Simulation summary

crystal & symmetry & system & method & volume [Å³ per atom] & experiment \\
\hline
ZrHSI & R3m & - & r2SCAN+rVV10 & 20 & - \\
orthorhombic perovskite SrHfO3 & Pnma & - & r2SCAN & 14 & - \\
β-MoO3 & - & - & r2SCAN & 14 & MoO3 (Pnma): volume = 12.69 Å³/atom (diffraction) \\
Nb3In0.5Bi0.5 & Pm-3n & statistically disordered mixed crystal & r2SCAN & 19 & - \\